When orthorhombic TaNbMo2P4 (space group Imm2) (+1.6% isotropic strain within the (100) plane) is calculated with PET-OMat-S (machine-learned potential), the volume is 16 Å³/atom.
Experiment gives GaAs (F-43m) a volume of 22.59 Å³/atom (diffraction). We ran GGA-PBEsol on GaAs (space group P4/mmm) and found that its volume is 19 Å³/atom.
We ran r²SCAN on orthorhombic La3Sc (space group Imm2) (+2.4% axial strain in the [010] direction) and found that its volume is 35 Å³/atom.
When trigonal ordered Sn0.625Si0.375 (space group P3m1) is calculated with PW91, the volume is 30 Å³/atom.
We ran GGA-PBE on orthorhombic Li2SrTaNbO7 (space group Cmmm) and found that its volume is 12 Å³/atom.
When Zr2VNb2N5 (space group R3m) is calculated with PET-OMAD-S (machine-learned potential), the volume is 11 Å³/atom.
In experiments on unstrained InAs (F-43m), the volume is 27.79 Å³/atom (diffraction). We ran GGA-PBE on zinc-blende indium arsenide (+0.75% isotropic strain within the (110) plane) and found that its volume is 30 Å³/atom.
When La2Ag4ZnPb (space group R-3m) is calculated with DFT-LDA, the volume is 21 Å³/atom.
We ran MACE-MPA-0 (machine-learned potential) on cubic perovskite barium germanate (space group Pm-3m) (initial structure: C2/m) and found that its volume is 13 Å³/atom.
When AgBr (Fm-3m) is measured, the volume is 24.04 Å³/atom (diffraction). We ran optB88-vdW on rock-salt silver bromide (space group Fm-3m) and found that its volume is 25 Å³/atom.
When In6S7 (P21/m) at ambient pressure is measured, the volume is 22.86 Å³/atom (diffraction). When monoclinic hexaindium heptasulfide (space group P21/m) (under 6 GPa pressure) is calculated with GGA-PBEsol, the volume is 20 Å³/atom.
We ran r²SCAN on orthorhombic SrCu2O3 (space group Cmmm) and found that its volume is 13 Å³/atom.